1. rhombohedral CoTiO3 (No. 148): RPBE calculated least direct gap 0.46 eV
2. tetragonal Na3PS4: HSE lattice constant a 6.974 Å, lattice constant c 7.118 Å; vs measured: a = 6.954, c = 7.088 Å (298 K, powder XRD)
3. δ-NaAsSe2: HSE06+D3 calculated least direct gap 1.62 eV; vs measured: NaAsSe2 (Pc): band gap = 1.75 eV (powder, optical absorption edge)
4. monoclinic Bi4O3(BO3)2 (No. 14): HSE06+D3 energy of formation -1.7 eV/atom
5. brannerite-type MgV2O6: B3LYP (remark: it relaxed far from the starting structure) calculated band gap 4.4 eV
6. NaCl: vdW-DF2 lattice constant a 5.676 Å; vs measured: a = 5.63 Å (NaCl type, 298 K)
7. InP: HSE06+D3 Debye temperature 309 K; vs measured: Debye temperature = 321 K (zincblende, 0 K)
8. SrGe2 (P-3m1): PBE0 lattice constant a 4.108 Å, lattice constant c 5.203 Å; vs measured: a = 4.104, c = 5.165 Å (diffraction)
9. Sr2CuO2Br2 (I4/mmm): r2SCAN+D4 lattice constant a 3.971 Å, lattice constant c 17.572 Å; vs measured: a = 3.991, c = 17.136 Å (diffraction)
10. BiMnO3 (C2/c): optB88-vdW volume 12 Å³/atom
11. Tm2ZnS4 (Pnma): vdW-DF2 volume 25 Å³/atom; vs measured: volume = 23.21 Å³/atom (diffraction)
12. A15 Nb3Ge (Pm-3n): rev-vdW-DF2 energy of formation -0.3 eV/atom